Simulation summary

ZnSiO3 (Cm) by SevenNet-l3i5+D3(BJ) (machine-learned potential) => cell volume per atom 10.0 Å³ per atom; vs observed: ZnSiO3 (C2/c): volume 11.05 Å³/atom (diffraction)
W2GeSi3 (Amm2), -1.5% biaxial strain in the (001) plane by PBEsol => cell volume per atom 13.4 Å³ per atom
La2PbHfO6 (R-3) by vdW-DF-cx => hole conductivity effective mass (directional harmonic mean) 0.938 m0
tetragonal ScCuRbN2 (P-4m2, tetragonal), +1% strain applied along the [100] axis by PBEsol (remark: doubtful) => energy relative to the unstrained structure 0.272 meV atom⁻¹, uniaxial stress (tension positive) 0.614 GPa